Simulation summary

We ran EAM (force field) on Ni3Ag2Cu (P3m1) and found that its Voigt–Reuss–Hill shear modulus is 32.64 GPa, its VRH Young's modulus is 89.61 GPa, its elastic tensor component C11 is 159.1 GPa, its elastic tensor component C12 is 102.5 GPa, its elastic tensor component C13 is 83.14 GPa and its elastic tensor component C33 is 200.0 GPa. When mercury(II) telluride (F-43m) is calculated with PET-MAD-S 1.6+D3(BJ) (machine-learned potential), the Voigt–Reuss–Hill shear modulus is 8.52 GPa, the VRH Young's modulus is 23.90 GPa, the elastic tensor component C11 is 45.33 GPa, the elastic tensor component C12 is 38.37 GPa, the elastic tensor component C44 is 15.29 GPa and the polycrystalline Poisson's ratio ν (Hill average) is 0.402. In the lab, it shows a shear modulus of 14.7 GPa, a Young's modulus of 39.4 GPa (290 K, Hill average from single-crystal stiffnesses), a C11 of 54.8 GPa (zincblende, 290 K), a C12 of 38.1 GPa (zincblende, 290 K), a C44 of 21.16 GPa (single crystal, 290 K, ultrasonic) and a Poisson's ratio of 0.35 (290 K, Hill average from single-crystal stiffnesses). We ran MACE-MPA-0+D3(BJ) (machine-learned potential) on LuYO3 (P3m1) and found that its Voigt–Reuss–Hill shear modulus is 56.78 GPa, its VRH Young's modulus is 152.6 GPa, its elastic tensor component C11 is 276.4 GPa, its elastic tensor component C12 is 154.0 GPa, its elastic tensor component C13 is 110.7 GPa and its elastic tensor component C33 is 196.9 GPa. When Sc4YInN6 (Pm) is calculated with MACE-MPA-0 (machine-learned potential), the Voigt–Reuss–Hill shear modulus is 128.6 GPa, the VRH Young's modulus is 310.5 GPa, the polycrystalline Poisson's ratio ν (Hill average) is 0.207, the longitudinal acoustic velocity (polycrystalline average) is 8.128 km s⁻¹, the aggregate shear-wave velocity V_S is 4.939 km s⁻¹ and the Debye temperature (elastic) is 704.3 K.